First-principles data

WIr2Ga (P4/mmm)
functional: BEEF-vdW
V/N: 14.8 Å³ per atom

Ta2V3Cu (R-3m)
functional: PET-OMat-S (machine-learned potential)
V/N: 14.8 Å³ per atom

CaRuN (P42/mmc)
functional: HISS
V/N: 15.4 Å³ per atom

V2MoCr (Immm)
functional: DFT-HSE06
V/N: 13.0 Å³ per atom

VIr2Ni2 (C2/m)
functional: PET-OMat-S (machine-learned potential)
V/N: 12.8 Å³ per atom

LaTaN2S (P4mm)
functional: DFT-r2SCAN
V/N: 18.0 Å³ per atom

zinc-blende CuO, -1.2% strain applied along the [110] axis
functional: HISS
remark: doubtful: the cells may differ in a second way, such as a distortion that only some of them made, so their differences needn't come from the stated change
V/N: 11.7 Å³ per atom
expt.: unstrained CuO (C2/c): volume = 10.13 Å³/atom (diffraction)

RbK4CuO2S (P4/mmm)
functional: DFT-r2SCAN
V/N: 27.1 Å³ per atom

CsK3BeBi2 (R3m)
functional: DFT-PBEsol
V/N: 43.5 Å³ per atom

Ta2CoRu5 (I4/mmm)
functional: r2SCAN+SOC
V/N: 14.1 Å³ per atom

Pt2PdGa (P4/mmm)
functional: AM05
V/N: 14.6 Å³ per atom

CdSb2 (I4122)
functional: DFT-r2SCAN
V/N: 32.1 Å³ per atom